{"compound": "ZrSSe", "space_group": "#156", "system": "isolated sheet, 2 layers thick", "method": "PBE+D3(BJ)", "calculated band gap [eV]": 0.52, "experimental value": "bulk ZrSSe (alloy, P-3m1): band gap = 1.32 eV (optical absorption)"}
{"compound": "GeSiO4(010) slab", "space_group": "#14", "system": "8.6 Å thick film", "method": "LDA", "calculated band gap [eV]": 2.93}
{"compound": "NiCoFe2(100) slab", "space_group": "#51", "system": "5.3 Å thick film", "method": "PBEsol", "calculated band gap [eV]": 0.00}
{"compound": "Pt2CoSi6", "space_group": "#71", "method": "r²SCAN", "calculated band gap [eV]": 0.00}
{"compound": "TaTiGe2Si2", "space_group": "#22", "method": "MS2", "calculated band gap [eV]": 0.00}
{"compound": "SnCu2Ag(100) slab", "space_group": "#11", "system": "10.0 Å thick film", "method": "PBE+D3(BJ)", "calculated band gap [eV]": 0.00}
{"compound": "InAlO3(11-20) slab", "space_group": "#161", "system": "10.4 Å thick film", "method": "PBE+D3(BJ)", "calculated band gap [eV]": 1.70}
{"compound": "GeTiO4", "space_group": "#47", "method": "WC", "calculated band gap [eV]": 1.39}